Simulation summary

MACE-MPA-0 (machine-learned potential) predicts that AlPt$_2$ [Pmma] (ε$_{biax}$ = -1% in the (100) plane) has a V/N of 14.8 Å3/atom. GGA-PBEsol predicts that Pt$_6$FeW [P4/mmm] has a V/N of 14.7 Å3/atom. r2SCAN+rVV10 gives WNb$_2$TaSe$_8$ [Imm2] a V/N of 21.7 Å3/atom. PET-OMat-S (machine-learned potential) predicts that V$_2$MnBaK$_2$O$_8$ [P-3m1] has a V/N of 15.6 Å3/atom. Experimentally, it has a volume of 15.02 Å³/atom (293 K, diffraction). EAM (force field) predicts that FeNiCu2 [P4mm] has a V/N of 11.6 Å3/atom. GGA-PBEsol gives Mo$_2$Nb$_2$Ti$_3$ [C2/m] a V/N of 16.2 Å3/atom. LDA gives Pb3HgTe4 [P4/mmm] a V/N of 31.2 Å3/atom. CHGNet 0.3.0 (machine-learned potential) predicts that ordered Cu$_2$Al$_{0.5}$In$_{0.5}$S$_3$ [Cm] has a V/N of 19.3 Å3/atom. r2SCAN+D3(BJ) predicts that ordered Zr$_{0.75}$Ti$_{0.25}$S$_2$ [R-3m] (at a pressure of 1 GPa) has a V/N of 21.7 Å3/atom. r²SCAN predicts that Ga$_2$Ca$_2$O$_5$ [Ima2] (uniaxially strained by +2.4% along [010]) has a V/N of 12.3 Å3/atom. GGA-PBEsol predicts that cubic perovskite rubidium cadmium chloride has a V/N of 27.8 Å3/atom. As measured, RbCdCl3 (Pnma) has a volume of 26.90 Å³/atom (diffraction). GGA-PBEsol predicts that Ni$_7$CoSi$_2$ [I4/mmm] (remark: not the ground state) has a V/N of 11.4 Å3/atom. rev-vdW-DF2 gives 1T-niobium disulfide (uniaxially strained by +2% along [11-20]) a V/N of 19.1 Å3/atom. GGA-PBEsol predicts that Sn$_2$GaAu$_2$ [Cmc2$_1$] has a V/N of 23.7 Å3/atom. PET-OMAD-S (machine-learned potential) predicts that TiAg$_2$Ba$_2$Se$_4$S [Cm] has a V/N of 24.3 Å3/atom. r²SCAN gives HgCu$_2$SiSeS$_2$Te [Cm] (uniaxially strained by +1% along [001]) a V/N of 22.2 Å3/atom.